Simulation summary

Rb2MnPtF6 in I4/mmm by r2SCAN+U -> average volume per atom 17 Å^3/atom
Rb2Mn3Se4 in Ibam by r²SCAN -> average volume per atom 28 Å^3/atom
Mn5Co2PtAs2 in P4_2/mmc by r²SCAN -> current spin polarization along the optimal direction 14 %, maximal altermagnetic spin-splitting energy 0.57 eV, mean altermagnetic spin-splitting energy ⟨ΔE⟩ 0.075 eV, altermagnetic (AM) stabilisation energy ΔE = min(E_non-AM) − min(E_AM) 16.4 meV per magnetic atom
Ti2WOs3Si3 in Ima2 by GGA-PBE -> E_f -0.6 eV per atom
Tl4ZrO4 in Pnnm, spin-paired calculation by r2SCAN+rVV10 -> theoretical band gap 1.3 eV
NaCu3O4 in Pm-3n by r²SCAN -> ρ_calc 5.84 g/cm3, cohesive energy per atom 3.94 eV per atom, Fermi-level density of states 0.292 per eV per atom
MnClF in Pmn21 by r2SCAN+U -> ρ_calc 3.57 g/cm3
CaSiB3 in Cmmm by r²SCAN -> average volume per atom 13 Å^3/atom
Rb3Na2Y5O10 in P-1 by r²SCAN -> E_f -2.9 eV per atom
La2I3 in R-3m by GGA-PBE -> maximum magnetic moment on an individual atom 0.16 μ_B, saturation magnetisation μ_0M_s 0.05 T, abs(P(E_F)) 7 %, FM stabilisation energy against the most favourable competing order 11 meV per magnetic atom
Eu2Lu4Zn3Al3 in I4/mmm by GGA-PBE -> average volume per atom 23 Å^3/atom
Fe2MnGa in P4/mmm by r²SCAN -> magnetic moment per atom 2.0 Bohr magnetons per atom
K2NaInP2 in Ibam by HSE -> average volume per atom 27 Å^3/atom; vs lab value: volume 27.34 Å³/atom (diffraction)
Cs2LiMoCl6 in Imm2 by r2SCAN+U+rVV10 -> E_f -1.9 eV per atom
M'-LuTaO4 in P2/c by r²SCAN -> theoretical direct band gap 4.95 eV
MgFeF4 in Cmmm by r2SCAN+U -> E_f -3.2 eV per atom